Formula & Space group & Case & experiment & Method & Result \\
\hline
Nb2WOs5 & Cmmm & - & - & r²SCAN & density 17.87 g/cm³; energy above competing phases 67 meV/atom; cohesive energy 7.76 eV/atom; states at Fermi level 0.49 per eV per atom \\
Tl2HgF6 & F-43m & - & - & r²SCAN & magnetic moment 0.0 μB/atom \\
Ba3CoFe2O9 & R-3m & - & - & r²SCAN & largest atomic moment 2.92 μB; magnetisation 0.43 T; size of the spin polarisation at Fermi level 100 %; lead of parallel spins over the best other order 46.5 meV per magnetic atom \\
Ca2Mg(PO4)2·2H2O & P-1 & - & - & HSE06 & theoretical band gap 7.4 eV \\
LiYSe2 & R-3m & - & - & HSE06 & theoretical least direct gap 3.63 eV \\
BeF2 (beryllium fluoride) & I-42d & - & BeF2 (phase not stated): formation enthalpy = -1027 kJ/mol (298 K) & r²SCAN & formation energy -3.5 eV/atom \\
NiMn7O12 & C2/c & - & - & r2SCAN+U & formation energy -1.9 eV/atom \\
NaFeO2 & P41212 & - & NaFeO2 (phase not stated): density = 4.05 g/cm³ & r²SCAN & density 3.35 g/cm³; energy above competing phases 10 meV/atom; cohesive energy 4.64 eV/atom \\
BaIn2As2 & R-3m & - & - & r²SCAN & density 5.65 g/cm³; energy above competing phases -14 meV/atom; cohesive energy 3.32 eV/atom; states at Fermi level 0.00 per eV per atom \\
Y2ZnGe & Amm2 & - & - & r²SCAN & formation energy -0.7 eV/atom \\
LuRhS3 & Pnma & - & - & r²SCAN & density 6.87 g/cm³; energy above competing phases 106 meV/atom; cohesive energy 5.10 eV/atom \\
Sr2SbTeI5 & C2/m & - & - & r2SCAN+rVV10 & density 4.60 g/cm³; energy above competing phases 27 meV/atom; cohesive energy 3.19 eV/atom \\
PtCrO4 & P2/m & - & - & r²SCAN & density 8.50 g/cm³; energy above competing phases 28 meV/atom; cohesive energy 4.80 eV/atom; states at Fermi level 0.27 per eV per atom \\
BaCa3Si2O8 & P-3m1 & - & - & r²SCAN & volume 14 Å³/atom \\
NiP2 (nickel diphosphide) & R-3m & no spin & NiP2 (C2/c): volume = 14.59 Å³/atom (diffraction) & PBE & volume 15 Å³/atom \\
Zr2SBr2 & R-3m & - & - & PBE & magnetic moment 0.0 μB/atom \\
CrNiRh & Pmma & - & - & PET-OMat, harmonic, on a structure that the potential relaxed and DFT didn't & lowest optical phonon at Γ (negative if imaginary) by a learned potential 100 cm⁻¹; highest phonon at Γ without the LO shift by a learned potential 256 cm⁻¹; lowest phonon among the waves that double the cell (negative if imaginary) by a learned potential 54 cm⁻¹; most imaginary phonon (negative, or 0 if there is none) by a learned potential 0 cm⁻¹; top of the phonon spectrum by a learned potential 287 cm⁻¹; mean phonon frequency by a learned potential 178 cm⁻¹ \\
ThCH & C2/m & no spin & - & r²SCAN & volume 15 Å³/atom \\
Ag2PdCl5 & P-1 & - & - & HSE06 & theoretical band gap 1.0 eV \\
ScHfNb2CN3 & P3m1 & - & - & r²SCAN & volume 11 Å³/atom \\
Nd2CoCrO6 & P21/c & - & - & r²SCAN & formation energy -2.8 eV/atom \\
NaCaAl4 & F-43m & - & - & linear response in PBEsol & electron-phonon coupling λ 0.64 \\
Cu2ZnTcO6 & P1 & - & - & r²SCAN & density 4.50 g/cm³; energy above competing phases 163 meV/atom; cohesive energy 4.34 eV/atom \\
GdCuSn & P63mc & - & - & r²SCAN & density 8.56 g/cm³; energy above competing phases 6 meV/atom; cohesive energy 4.36 eV/atom; states at Fermi level 0.11 per eV per atom \\
HgBr2 (mercuric bromide) & Pa-3 & - & - & r2SCAN+rVV10 & bulk modulus 14 GPa \\
Ca3Ni4O8 & R-3m & - & - & r2SCAN+U & theoretical least direct gap 1.39 eV \\
PbBi2Se4 & R-3m & - & - & r2SCAN+rVV10 & magnetic moment 0.0 μB/atom \\
Yb2Ga3Pb3 & Pmmm & - & - & r²SCAN & volume 24 Å³/atom \\
CsCuO & Cmcm & - & - & HSE06 & theoretical least direct gap 2.45 eV; density 4.35 g/cm³; energy above competing phases -59 meV/atom \\
Fe2IrSi & P-43m & - & - & r²SCAN & largest atomic moment 2.96 μB; magnetisation 1.23 T; size of the spin polarisation at Fermi level 39 %; lead of parallel spins over the best other order 153 meV per magnetic atom \\
NaLi2VO4 & Pmn21 & - & - & PBE & magnetic moment 0.0 μB/atom \\
NaCrF3 & Pnma & - & - & r²SCAN & formation energy -2.8 eV/atom \\